First-principles data

YGaP₂ (yttrium gallium phosphide) [P4̄m2, No. 115]; PBE (remark: without LO-TO splitting); highest phonon wavenumber at q = 0 (without LO–TO splitting) 325 1/cm
rock-salt ZrC [Fm3̄m, No. 225], under 10 GPa pressure; PBE (remark: without LO-TO splitting); highest phonon wavenumber at q = 0 (without LO–TO splitting) 458 1/cm; vs experimental value: ZrC (Fm-3m) at ambient pressure: zone-centre TO phonon = 13 THz (zone-centre optical mode, TO and LO not distinguished)
osbornite (TiN), (001) plane strained biaxially by -1.5%; PET-OMAD-S (machine-learned potential) (remark: without LO-TO splitting); highest phonon wavenumber at q = 0 (without LO–TO splitting) 572 1/cm
hexagonal diamond Sn [P63/mmc], -3% biaxial strain in the (11-20) plane, other dimensions held; PBEsol (remark: without LO-TO splitting); highest phonon wavenumber at q = 0 (without LO–TO splitting) 201 1/cm; vs experimental value: Sn (β-Sn, I41/amd): highest zone-centre phonon = 126.6 cm⁻¹ (Γ5 mode, zero-pressure value of fit to pressure data, Raman spectroscopy)
ordered CaZr₀.₅Ti₀.₅O₃ [Pmm2, No. 25]; MACE-MPA-0+D3(BJ) (machine-learned potential) (remark: without LO-TO splitting); highest phonon wavenumber at q = 0 (without LO–TO splitting) 769 1/cm
B1 AgCl; PBEsol (remark: without LO-TO splitting); highest phonon wavenumber at q = 0 (without LO–TO splitting) 118 1/cm; vs experimental value: highest zone-centre phonon = 105 cm⁻¹ (290 K, far-infrared reflection)
FeNaRb₂F₆ elpasolite; MACE-MPA-0 (machine-learned potential) (remark: without LO-TO splitting); highest phonon wavenumber at q = 0 (without LO–TO splitting) 449 1/cm
GaIn₆P₇ (gallium indium phosphide) [R3m, No. 160]; MACE-MPA-0 (machine-learned potential) (remark: without LO-TO splitting); highest phonon wavenumber at q = 0 (without LO–TO splitting) 336 1/cm
K2NiF4-type ZrBa₂O₄; PBEsol (remark: without LO-TO splitting); highest phonon wavenumber at q = 0 (without LO–TO splitting) 531 1/cm
BaSrBiCl (barium strontium bismuth chloride) [P4/mmm, No. 123]; BLYP (remark: without LO-TO splitting); highest phonon wavenumber at q = 0 (without LO–TO splitting) 102 1/cm
ordered Mg₀.₅Zn₀.₅O [P3m1, No. 156], (101̄0) plane strained biaxially by -2%; PBE (remark: without LO-TO splitting); highest phonon wavenumber at q = 0 (without LO–TO splitting) 534 1/cm
PbGeSSe [R3m, No. 160]; vdW-DF-cx (remark: without LO-TO splitting); highest phonon wavenumber at q = 0 (without LO–TO splitting) 203 1/cm
Zn6Cu2CO [P4/mmm]; MACE-MPA-0 (machine-learned potential) (remark: without LO-TO splitting); highest phonon wavenumber at q = 0 (without LO–TO splitting) 560 1/cm
HfZrTiN₃ (hafnium zirconium titanium nitride) [Imm2, No. 44]; SevenNet-l3i5 (machine-learned potential) (remark: without LO-TO splitting); highest phonon wavenumber at q = 0 (without LO–TO splitting) 515 1/cm
VSe₂ (vanadium selenide), 2D sheet; PBEsol (remark: without LO-TO splitting); highest phonon wavenumber at q = 0 (without LO–TO splitting) 368 1/cm
Ba₂VNiO₆ (barium vanadium nickel oxide) [P4/mmm, No. 123]; PET-OMat-S (machine-learned potential) (remark: without LO-TO splitting); highest phonon wavenumber at q = 0 (without LO–TO splitting) 603 1/cm
Hg₂NF [R3m, No. 160]; PET-MAD-S 1.6 (machine-learned potential) (remark: without LO-TO splitting); highest phonon wavenumber at q = 0 (without LO–TO splitting) 440 1/cm
ordered ScIn₀.₅Al₀.₅O₃ [R3, No. 146]; MACE-MPA-0 (machine-learned potential) (remark: without LO-TO splitting); highest phonon wavenumber at q = 0 (without LO–TO splitting) 631 1/cm
ordered Hg₀.₅Zn₀.₅Te [R3m, No. 160], (112̄0) plane strained biaxially by +3.6%; PBE+D4 (remark: without LO-TO splitting); highest phonon wavenumber at q = 0 (without LO–TO splitting) 175 1/cm
ordered GaP₀.₅Sb₀.₅ [P4̄m2, No. 115], fixed In₂PSb cell; MACE-MPA-0+D3(BJ) (machine-learned potential) (remark: without LO-TO splitting); highest phonon wavenumber at q = 0 (without LO–TO splitting) 259 1/cm
Zn₄Mg₂Se₃Te₃ [P3m1, No. 156]; MACE-MPA-0+D3(BJ) (machine-learned potential) (remark: without LO-TO splitting); highest phonon wavenumber at q = 0 (without LO–TO splitting) 315 1/cm
intermetallic PtHg₂ [P4/mmm, No. 123], under uniaxial strain of +3% in the [110] direction, other dimensions fixed; PET-MAD-S 1.6 (machine-learned potential) (remark: without LO-TO splitting); highest phonon wavenumber at q = 0 (without LO–TO splitting) 151 1/cm
NiSi2 [Fm-3m], +1.5% biaxial strain in the (001) plane; GFN1-xTB (tight binding) (remark: without LO-TO splitting); highest phonon wavenumber at q = 0 (without LO–TO splitting) 228 1/cm
rhombohedral Cr₂S₃; r²SCAN (remark: without LO-TO splitting); highest phonon wavenumber at q = 0 (without LO–TO splitting) 364 1/cm; vs experimental value: highest zone-centre phonon = 363.5 cm⁻¹ (powder, Raman)
RbInZr₂O₆ (rubidium indium zirconium oxide) [I4̄2m, No. 121], under 6 GPa pressure; revPBE (remark: without LO-TO splitting); highest phonon wavenumber at q = 0 (without LO–TO splitting) 771 1/cm
wurtzite CdS [P63mc]; PBEsol (remark: without LO-TO splitting); highest phonon wavenumber at q = 0 (without LO–TO splitting) 295 1/cm; vs experimental value: CdS (F-43m): highest zone-centre phonon = 246 cm⁻¹ (film, 4.1 nm, 100 K, in situ resonant Raman)
NaLuSSe [I4₁md, No. 109], ε_[110] = +1.5%, uniaxial; PBE (remark: without LO-TO splitting); highest phonon wavenumber at q = 0 (without LO–TO splitting) 254 1/cm
GeSi₅ [P3m1, No. 156], (0001) plane strained biaxially by +1.5%; PET-OMat-S (machine-learned potential) (remark: without LO-TO splitting); highest phonon wavenumber at q = 0 (without LO–TO splitting) 486 1/cm
In₂CS [P3m1, No. 156], (0001) plane strained biaxially by +1%; PBEsol (remark: without LO-TO splitting); highest phonon wavenumber at q = 0 (without LO–TO splitting) 527 1/cm
intermetallic Fe₅Co₂PtNi₂ [P4/mmm, No. 123]; EAM (force field) (remark: doubtful: it relaxed to a cell whose proportions differ from the given one's by over 8%; without LO-TO splitting); highest phonon wavenumber at q = 0 (without LO–TO splitting) 282 1/cm
KTiAsCl2 [P-6m2]; PET-OMat-S (machine-learned potential) (remark: without LO-TO splitting); highest phonon wavenumber at q = 0 (without LO–TO splitting) 252 1/cm
AgAuTe (silver gold telluride) [Cmcm, No. 63], ε_[001] = -4.5%, uniaxial; PET-OMat-S+D3(BJ) (machine-learned potential) (remark: doubtful: it relaxed to a cell whose proportions differ from the given one's by over 8%; without LO-TO splitting); highest phonon wavenumber at q = 0 (without LO–TO splitting) 183 1/cm